Computed values

## CsBrF2 in Pnnm, +0.5% biaxial strain in the (010) plane
WC results
E(ε) − E(0): 0.098 meV atom⁻¹
mean biaxial stress (tension positive): 0.119 GPa

## 3R-WS2 in R3m, +1.2% uniaxial strain along [1-100]
DFT-LDA results
calculated bandgap: 0.94 eV
measured: unstrained WS2 (3R, R3m): optical gap = 2.07 eV

## Ca2Fe3CoSi4 in C222
DFT (PBEsol) results
mean atomic volume: 14.8 A^3/atom

## PtTe in R-3m
SCAN+rVV10 results
mean atomic volume: 22.4 A^3/atom
measured: volume = 22.65 Å³/atom (diffraction)

## CSe2 in Pa-3
r²SCAN+D3(BJ) results
lowest zone-center optical phonon frequency (negative if imaginary): 25.62 1/cm

## PdAlO2 in R-3m
DFT (PBEsol) results
in-plane ρλ product: 15.65 10⁻¹⁶ Ω m²
c-axis resistivity–mean free path product: 309.7 10⁻¹⁶ Ω m²
ν_H: 0.290
polycrystalline longitudinal sound velocity: 7.115 km/s
transverse acoustic velocity v_T in polycrystalline form: 3.869 km/s
θ_D^el: 590.5 K

## Ga3AlP3Sb in R3m
r2SCAN meta-GGA results
enthalpy of formation: -0.43 eV atom⁻¹

## CsRbK2OI2 in I4mm
DFT-LDA results
elastic tensor component C13: 6.97 GPa
elastic tensor component C33: 32.73 GPa
elastic tensor component C44: 1.48 GPa
ν_H: 0.345

## MoAl in Fd-3m
r2SCAN meta-GGA results
mean atomic volume: 14.9 A^3/atom

## Ba4Cu3Au in P-6m2
PET-OMAD-S (machine-learned potential) results
enthalpy of formation: -0.13 eV atom⁻¹

## Be5MgS4Te2 in P3m1
MACE-MPA-0 (machine-learned potential) results
mean atomic volume: 18.8 A^3/atom

## Nb2VAu in Ama2
DFT (PBEsol) results
mean atomic volume: 16.3 A^3/atom